Formula	Space group	Case	measured	Theory	Remark	Volume [Å³ per atom]
ZrSiC₂	No. 160	-	-	rSCAN	-	13.3
PtNiAl₂	No. 4	-	-	PBEsol	-	13.3
HgPbSb₂Te₅	No. 156	-	-	LDA	-	30.3
AuAlTi2O6	Pmm2	at 10 GPa	-	MACE-MPA-0 (machine-learned potential)	-	11.1
Nb₂V₂WMo	No. 12	-	-	PBE	-	16.3
MnTe	No. 194	under uniaxial strain of +2% in the [11-20] direction	unstrained MnTe (Fm-3m): volume 26.73 Å³/atom (diffraction)	MACE-MPA-0 (machine-learned potential)	not the ground state	24.0
perovskite BaSnO₃	-	initialized in Pm-3m symmetry	volume 13.87 Å³/atom (diffraction)	MACE-MPA-0 (machine-learned potential)	-	14.6
Cd₂ZnCl₆	No. 164	-	-	PET-MAD-S 1.6+D3(BJ) (machine-learned potential)	-	23.5
V₂ReRu	No. 225	-	-	PBE	-	13.8
VNbO4	Cmmm	+0.5% biaxial strain in the (001) plane	-	PBEsol	-	10.9
Cs₆OBr₄	No. 167	-	-	PBE	-	45.6
SrTi₂B₂O₇	No. 155	under uniaxial strain of +1.5% in the [11-20] direction	-	PBEsol	-	15.7